First-principles data

Q: What does PBEsol give for Bi2RuFeO6 (space group C2/m)?
A: The density of states within about 0.2 eV of the Fermi energy is 0.582 states/eV per atom, the degree of spin polarisation around E_F is -37.68 % and the largest on-site spin moment is 3.133 Bohr magnetons.

Task: estimate the LDA result for Sb2PI (space group P3m1) (at 3 GPa).
Answer: density of states within about 0.4 eV of the Fermi energy 0.408 states/eV per atom

Q: What does B3LYP give for RuTe2 (space group Pa-3) (+2% biaxial strain in the (001) plane)?
A: The calculated E_g^dir is 1.440 eV.

Task: estimate the WC result for PtAs2O6 (space group P-31m).
Answer: lowest zone-center optical phonon frequency (negative if imaginary) 136.2 cm^-1

Task: estimate the PBEsol result for Si3As4 (space group P63/m).
Answer: ρ 3.723 g/cm3, mean nearest-neighbour distance 2.377 Å, cell parameter a 10.08 Å, length of lattice vector c 3.891 Å and As-site bond length averaged over the 3 nearest neighbours 2.390 Å

Q: What does PBEsol give for InGaO3 (space group R-3) (-2.4% uniaxial strain along [1-100])?
A: The total energy per atom referenced to zero strain is 4.371 meV per atom and the applied uniaxial stress (σ > 0 for tension) is -5.168 GPa.

Task: estimate the PBE result for MgZn4S5 (space group R3m) (+3% biaxial strain in the (0001) plane).
Answer: direction-averaged hole mass m_h (harmonic mean) 0.485 mₑ

Q: What does PBE give for InP (-3% biaxial strain in the (001) plane) (remark: without LO-TO splitting)?
A: The highest optical phonon frequency at Γ is 300 cm^-1.
Experiment gives unstrained InP (zincblende, F-43m) a highest zone-centre phonon of 308.2 cm⁻¹ (4.2 K, quoted from earlier work).

Task: estimate the PET-OMat-S (machine-learned potential) result for Li2Cr3TeO8 (space group R-3m) (+0.75% biaxial strain in the (10-10) plane).
Answer: total energy per atom referenced to zero strain 0.868 meV per atom and mean in-plane stress σ_∥ (positive = tensile) 1.677 GPa

Task: estimate the MACE-MPA-0 (machine-learned potential) result for A-type Sc2O3.
Answer: volume 11.3 A^3/atom
Measurements on Sc2O3 (Ia-3) find a volume of 11.96 Å³/atom (diffraction).

Q: What does r2SCAN+rVV10 give for CdGeSe2 (space group P4mm)?
A: The density of states within about 0.2 eV of the Fermi energy is 0.200 states/eV per atom and the avg. Fermi velocity v_F is 4.045 10⁵ m/s.

Task: estimate the SevenNet-l3i5 (machine-learned potential) result for MnPt2Pd9 (space group P-3m1).
Answer: lowest zone-center optical phonon frequency (negative if imaginary) 71.54 cm^-1

Q: What does PBE give for TiLuSc2O6 (space group R32)?
A: The ρ is 5.477 g/cm3, the mean nearest-neighbour distance is 2.013 Å, the cell parameter a is 5.560 Å, the length of lattice vector c is 13.89 Å and the Lu-site bond length averaged over the 3 nearest neighbours is 2.099 Å.

Task: estimate the MACE-MPA-0 (machine-learned potential) result for PdNi7Si8 (space group Pm).
Answer: ΔE_f -0.50 eV/atom

Q: What does PBE give for Ni2PI (space group Cm) (+1.2% biaxial strain in the (001) plane)?
A: The cell parameter a is 6.600 Å, the unit-cell parameter b is 3.759 Å, the length of lattice vector c is 6.047 Å, the ρ is 6.175 g/cm3, the mean nearest-neighbour distance is 2.331 Å and the smallest first-neighbour distance of iodine is 2.527 Å.

Task: estimate the PBEsol result for Cs2AgSbBr6 double perovskite (space group Fm-3m).
Answer: ρ 4.766 g/cm3, mean nearest-neighbour distance 2.988 Å, cell parameter a 11.08 Å and Br-site bond length averaged over the 2 nearest neighbours 2.769 Å
In the lab, it shows a = 11.158 Å (single crystal, single-crystal X-ray diffraction).

Q: What does PBE give for Ba2TiPbO6 (space group P4/mmm)?
A: The calculated E_g^dir is 1.364 eV.

Q: What does PET-OMAD-S (machine-learned potential) give for HfTi3Si2Ge2 (space group Pm) (-3.6% uniaxial strain along [100])?
A: The volume is 15.4 A^3/atom.

Task: estimate the PBE result for ordered HgS0.5Se0.5 (space group P-4m2).
Answer: volume 28.9 A^3/atom

Q: What does r2SCAN give for SrTiO3 (space group Amm2) (-2% biaxial strain in the (010) plane) (remark: doubtful)?
A: The total energy per atom referenced to zero strain is 12.86 meV per atom and the mean in-plane stress σ_∥ (positive = tensile) is -8.559 GPa.

Q: What does PET-OMAD-S (machine-learned potential) give for 3R-CuInO2 (+2.25% biaxial strain in the (0001) plane)?
A: The total energy per atom referenced to zero strain is 7.954 meV per atom and the mean in-plane stress σ_∥ (positive = tensile) is 4.000 GPa.

Task: estimate the PET-OMat-S (machine-learned potential) result for K4ZnCSe (space group R3m).
Answer: B_0 16 GPa

Task: estimate the PBE result for a sheet of FeTe.
Answer: largest on-site spin moment 1.875 Bohr magnetons

Task: estimate the WC result for Ge2SeS (space group Pmc21) (+2.4% biaxial strain in the (001) plane).
Answer: calculated E_g^dir 1.181 eV
Measurements on unstrained Ge2SeS (alloy, Pnma) find a smallest direct gap of 1.38 eV (polarised absorption and photoreflectance).

Q: What does PBE give for PdNi3Si2 (space group P-3m1) (at 3 GPa)?
A: The volume is 11.8 A^3/atom.

Q: What does PET-MAD-S 1.6 (machine-learned potential) give for Pb2AlNbO6 (space group Pmm2) (+0.75% biaxial strain in the (001) plane)?
A: The volume is 12.4 A^3/atom.

Q: What does B3LYP give for YScAlN3 (space group P3m1)?
A: The calculated band-gap energy is 1.80 eV.

Q: What does PBEsol give for Ti4AlN3 (space group P63/mmc) (-0.8% biaxial strain in the (0001) plane)?
A: The cell parameter a is 2.942 Å, the length of lattice vector c is 23.37 Å, the ρ is 4.939 g/cm3, the mean nearest-neighbour distance is 2.159 Å, the smallest first-neighbour distance of titanium is 2.044 Å and the longest center-to-vertex distance in the Ti coordination polyhedron is 2.113 Å.
Measurements on unstrained Ti4AlN3 (P63/mmc) find a = 2.99, c = 23.37 Å and a density of 4.76 g/cm³ (theoretical density from lattice parameters).

Q: What does PBEsol give for ordered Co2Si0.25Ge0.75 (space group Imm2) (at 8 GPa)?
A: The volume is 10.6 A^3/atom.

Q: What does PBE+rVV10L give for FeB-type TiB (+1% biaxial strain in the (001) plane, other dimensions held)?
A: The calculated band-gap energy is 0.00 eV.
Experiment gives unstrained TiB (Pnma) a band gap of 0 eV (a metal, no gap).

Task: estimate the MACE-MPA-0 (machine-learned potential) result for CrTiCN (space group Pmmm).
Answer: shear modulus (VRH average) 116.4 GPa, polycrystalline Young's modulus (Hill) 293.3 GPa, Poisson's ratio ν_H in the Hill approximation 0.260, polycrystalline longitudinal sound velocity 7.837 km/s, shear sound speed (polycrystalline) 4.462 km/s and elastic-constant Debye temperature T_D 711.5 K

Task: estimate the MACE-MPA-0 (machine-learned potential) result for TiNiAl2 (space group I4/mmm) (+4.5% uniaxial strain along [001], other dimensions held).
Answer: lowest zone-center optical phonon frequency (negative if imaginary) 121.3 cm^-1